Computed values

According to PBEsol, SnGe6S2Se5 [C2/m, monoclinic] has a V/N of 21.5 Å3/atom. At the HSE06 level, CuAgCo5 [I4mm, tetragonal] (remark: doubtful: it includes the strain energy of another functional's geometry) shows a heat of formation of 0.07 eV atom⁻¹. According to MGGAC, TeAsBr [C2/m, monoclinic] (in the unit cell of TeAsI) has an average electron effective mass of 0.37 m₀. At the r²SCAN+rVV10 level, MnNbSb [P4/nmm, tetragonal] shows a calculated VBM–CBM gap of 0.00 eV. At the PBEsol level, Fe4Ge [I4/m, tetragonal] (spiral order, spins rotating in 120° steps) shows an average nearest-neighbour interatomic distance of 2.437 angstrom. At the MACE-MPA-0 (machine-learned potential) level, RuV7 [Im-3m, cubic] shows a V/N of 13.5 Å3/atom. According to rVV10, Xe (xenon) [Fmmm, orthorhombic] has a strong-absorption onset (α = 10 μm⁻¹) of 6.411 eV, a reflectance (589 nm) of 6.043 %, a refractive index n (λ = 589 nm) of 1.652, a k (589 nm) of 0.000, a refractive index n (λ = 193 nm) of 2.091 and a k (193 nm) of 0.154. In the lab, Xe (solid, Fm-3m) shows a refractive index of 1.443 (at 546.1 nm, solid at the triple point). According to RS-DDH, Cs2SiF6 [Fm-3m] has a calculated VBM–CBM gap of 12.53 eV. According to PBEsol+DMFT, rutile-type palladium(II) fluoride [P4_2/mnm, tetragonal] (initial structure: rutile) has a highest long-lived on-site d-electron moment in the paramagnetic (PM) phase of 1.854 μB and a largest instantaneous d-electron local moment of 1.894 μB. According to optPBE-vdW, MoU2 [I4/mmm, tetragonal] has a V/N of 19.4 Å3/atom. According to PBEsol, IrAg2BaF8 [P2/m, monoclinic] has a magnetic moment per atom of 0.08 μB/atom. According to LDA, ZrLa2O2 [I4/mmm, tetragonal] has a calculated VBM–CBM gap of 0.00 eV. According to HSE06, Al4Co5Si [P4/mmm, tetragonal] (remark: doubtful) has a heat of formation of -0.50 eV atom⁻¹. At the SOGGA level, AlCu2Ti [P6_3/mmc, hexagonal] shows an electronic density of states near the Fermi level (within about 0.2 eV) of 0.423 states/eV per atom. According to r²SCAN+SOC, FeKF6 [R-3, rhombohedral] (in the unit cell of KOsF6) has a magnetic moment per atom of 0.37 μB/atom. According to WC, ThCr2Si2-type BaRh2As2 [I4/mmm] has an electronic density of states near the Fermi level (within about 0.2 eV) of 0.682 states/eV per atom. According to PBEsol, PbSnBi2 [Fm-3m] has a V/N of 28.9 Å3/atom. At the r2SCAN level, AlIn3N3Sb [Pm, monoclinic] (in the unit cell of Ga3AlN3Sb) shows an average nearest-neighbour interatomic distance of 1.980 angstrom and a mean distance between the In site and its first-shell neighbors of 2.120 angstrom. At the r2SCAN level, CdCu2SiS4 [C2, monoclinic] shows a V/N of 19.2 Å3/atom. In the lab, CdCu2SiS4 (Pmn21) shows a volume of 19.24 Å³/atom (diffraction). According to PET-MAD-S 1.6+D3(BJ) (machine-learned potential), C22H12S4 [P-1] (remark: doubtful: it relaxed to a cell whose proportions differ from the given one's by over 8%) has a V/N of 10.8 Å3/atom. Experiment gives it a volume of 10.92 Å³/atom (93 K, diffraction). At the BEEF-vdW level, Mo3Nb2Ti [Cmmm, orthorhombic] shows a V/N of 16.6 Å3/atom. At the vdW-DF level, TaSiC2 [Pmm2, orthorhombic] shows a calculated VBM–CBM gap of 0.00 eV. At the rVV10 level, C4H10N2O4 [P2_12_12_1, orthorhombic] (under an applied pressure of 4 GPa) shows a lowest zone-centre optic mode frequency (negative when imaginary) of 54.09 cm-1. At the PET-OMat-S (machine-learned potential) level, Sc4CuZnGa2 [R-3m] shows a V/N of 18.5 Å3/atom.